{"formula": "cubic MgSc2O4", "sg": "Fd-3m", "xc": "DFT-r2SCAN", "volume [Å^3/atom]": 11.9}
{"formula": "monoclinic YCoMnF7", "sg": "Cc", "xc": "r²SCAN+U", "volume [Å^3/atom]": 12.4}
{"formula": "triclinic Zn2MnWS6", "sg": "P1", "xc": "r²SCAN+rVV10", "volume [Å^3/atom]": 18.6}
{"formula": "trigonal Re2RuZn2P3", "sg": "P3m1", "xc": "r²SCAN+rVV10", "volume [Å^3/atom]": 14.8}
{"formula": "rhombohedral NiAuSn2Bi4", "sg": "R-3m", "xc": "r²SCAN+rVV10", "volume [Å^3/atom]": 26.3}
{"formula": "tetragonal CoTi2O4", "sg": "I41/a", "xc": "r²SCAN+U", "volume [Å^3/atom]": 11.2}
{"formula": "rhombohedral SnC", "sg": "R-3", "xc": "r²SCAN+rVV10", "volume [Å^3/atom]": 18.9}
{"formula": "monoclinic Zn2InCrS5", "sg": "Pc", "xc": "r²SCAN+rVV10", "volume [Å^3/atom]": 20.7}
{"formula": "tetragonal Cu2NiIn", "sg": "P4mm", "xc": "DFT-r2SCAN", "volume [Å^3/atom]": 13.4}
{"formula": "monoclinic SrNiAg", "sg": "P21/m", "xc": "DFT-r2SCAN", "volume [Å^3/atom]": 24.1}
{"formula": "monoclinic Zr4Sb2O11", "sg": "Cc", "case": "ISPIN = 1", "xc": "DFT-r2SCAN", "volume [Å^3/atom]": 12.9}
{"formula": "MnFeGa2", "sg": "R-3m", "xc": "DFT-r2SCAN", "volume [Å^3/atom]": 13.7}
{"formula": "orthorhombic Al2GeSb2", "sg": "Pmm2", "xc": "r²SCAN+rVV10", "volume [Å^3/atom]": 27.9}
{"formula": "SrGaO", "sg": "P4/nmm", "xc": "DFT-r2SCAN", "volume [Å^3/atom]": 18.2}
{"formula": "orthorhombic Sr5C2Te", "sg": "Cmmm", "xc": "DFT-r2SCAN", "volume [Å^3/atom]": 31.3}
{"formula": "tetragonal NiCoMoS4", "sg": "P4122", "xc": "r²SCAN+rVV10", "volume [Å^3/atom]": 15.4}
{"formula": "orthorhombic Ca2CuO3", "sg": "Immm", "xc": "r²SCAN+U", "volume [Å^3/atom]": 12.4, "lab value": "volume = 12.56 Å³/atom (diffraction)"}
{"formula": "BaLa3As3S", "sg": "P4/nmm", "xc": "DFT-r2SCAN", "volume [Å^3/atom]": 30.6}
{"formula": "hexagonal V9Os3Ir2B22", "sg": "P-6m2", "xc": "DFT-r2SCAN", "volume [Å^3/atom]": 8.7}
{"formula": "monoclinic RaSnWO6", "sg": "Pc", "xc": "DFT-r2SCAN", "volume [Å^3/atom]": 16.0}
{"formula": "monoclinic Ni2Sc2Te5", "sg": "C2/m", "xc": "r²SCAN+rVV10", "volume [Å^3/atom]": 26.1}
{"formula": "ZrB4", "sg": "P4/mbm", "xc": "DFT-r2SCAN", "volume [Å^3/atom]": 9.4}
{"formula": "monoclinic NiHfTe4", "sg": "P21/m", "xc": "r²SCAN+rVV10", "volume [Å^3/atom]": 26.4}
{"formula": "tetragonal Pd7RhSe8", "sg": "P-4", "xc": "DFT-r2SCAN", "volume [Å^3/atom]": 20.0}
{"formula": "rhombohedral AlZrMoS5", "sg": "R-3m", "xc": "r²SCAN+rVV10", "volume [Å^3/atom]": 19.8}
{"formula": "orthorhombic La2V2Ge3", "sg": "Immm", "xc": "DFT-r2SCAN", "volume [Å^3/atom]": 22.3}
{"formula": "Sr5PtC2S2", "sg": "Cm", "xc": "DFT-r2SCAN", "volume [Å^3/atom]": 28.3}
{"formula": "tetragonal KLiTiF5", "sg": "P4/nmm", "xc": "r²SCAN+U", "volume [Å^3/atom]": 12.4}
{"formula": "trigonal In3Ge2", "sg": "P-3m1", "xc": "DFT-r2SCAN", "volume [Å^3/atom]": 25.9}
{"formula": "ZnSnS", "sg": "I41md", "xc": "r²SCAN+rVV10", "volume [Å^3/atom]": 25.1}
{"formula": "AlPO3", "sg": "R3", "xc": "DFT-r2SCAN", "volume [Å^3/atom]": 15.9}
{"formula": "WReCo2", "sg": "Amm2", "xc": "DFT-r2SCAN", "volume [Å^3/atom]": 13.2}